Calculated properties

## PbCdSTe [I-4m2]
optB86b-vdW results
near-Fermi-level density of states (DOS, window half-width ≈ 0.2 eV): 0.102 states/eV per atom

## MoCo3Pt2Ni2 [P-4m2], at 4 GPa
HISS results
near-Fermi-level density of states (DOS, window half-width ≈ 0.2 eV): 0.369 states/eV per atom
spin polarization near the Fermi level: -0.14 %
highest spin moment of any atom: 2.254 μB

## ErZrBi [P4/nmm], at a pressure of 1.5 GPa
HSE06 results
remark: doubtful
near-Fermi-level density of states (DOS, window half-width ≈ 0.2 eV): 1.206 states/eV per atom

## Ta2Co3Al [Cmmm]
r2SCAN results
near-Fermi-level density of states (DOS, window half-width ≈ 0.2 eV): 0.866 states/eV per atom

## Mn2IrAl2B2 [Cmmm]
r2SCAN results
near-Fermi-level density of states (DOS, window half-width ≈ 0.2 eV): 0.499 states/eV per atom
spin polarization near the Fermi level: 2.76 %
highest spin moment of any atom: 1.820 μB

## CaCu2O3 [Cmmm]
HSE06 results
near-Fermi-level density of states (DOS, window half-width ≈ 0.2 eV): 0.236 states/eV per atom

## Ti2ZnO [Cmcm]
HSE06 results
near-Fermi-level density of states (DOS, window half-width ≈ 0.2 eV): 0.514 states/eV per atom

## W2Ru7Co [P3m1]
PBEsol results
near-Fermi-level density of states (DOS, window half-width ≈ 0.2 eV): 0.893 states/eV per atom
spin polarization near the Fermi level: -2.53 %
highest spin moment of any atom: 0.488 μB

## CaCuPH [P63mc]
WC results
near-Fermi-level density of states (DOS, window half-width ≈ 0.2 eV): 0.416 states/eV per atom

## B2 TiAu [Pm-3m], at a pressure of 5 GPa
HSEsol results
near-Fermi-level density of states (DOS, window half-width ≈ 0.2 eV): 0.500 states/eV per atom
spin polarization near the Fermi level: 16.08 %
highest spin moment of any atom: 0.977 μB
expt.: TiAu (Pmma): ordered moment 0.15 μB (for Ti, at 2 K, by neutron diffraction, on a polycrystal)

## Ta5Ag3 [C2/m], (010) in-plane biaxial strain of +1.6%
PBEsol results
near-Fermi-level density of states (DOS, window half-width ≈ 0.2 eV): 0.849 states/eV per atom
E_strain: 7.483 meV/atom
mean biaxial stress (tension positive): 4.396 GPa

## Cu5Sn [R32], [1-100]–[0001] shear strain: +1.5%
PBEsol results
near-Fermi-level density of states (DOS, window half-width ≈ 0.2 eV): 0.280 states/eV per atom
E_strain: 0.465 meV/atom
shearing stress: 0.776 GPa

## Zr5Zn2Al [I4/mmm]
r²SCAN+SOC results
near-Fermi-level density of states (DOS, window half-width ≈ 0.2 eV): 0.825 states/eV per atom

## LiCu2F6 [P321]
r2SCAN results
near-Fermi-level density of states (DOS, window half-width ≈ 0.2 eV): 0.247 states/eV per atom
spin polarization near the Fermi level: -100 %
highest spin moment of any atom: 1.013 μB

## SnPbAs2 [R3m], constrained to the SnSbAs2 lattice
BEEF-vdW results
near-Fermi-level density of states (DOS, window half-width ≈ 0.2 eV): 0.530 states/eV per atom
Fermi-surface average of v_F: 6.028 10⁵ m/s

## ZrVCu2Sn4 [P4mm], constrained to the ZrVCu2Ge4 lattice
HSE06 results
near-Fermi-level density of states (DOS, window half-width ≈ 0.2 eV): 0.140 states/eV per atom